Calculated properties

Measurements on SrSnO3 (Pnma) find a volume of 13.07 Å³/atom (diffraction). Calculations on cubic SrSnO₃ with DFT-r2SCAN yield a volume of 13.5 Å³/atom. With DFT-PBE, we obtain for a neutral Ti vacancy (next to 6 S) in TiSSe [P-3m1] (24-atom cell, from the pure elements) (remark: doubtful: it includes the strain energy of another functional's geometry) a formation energy of 7.00 eV.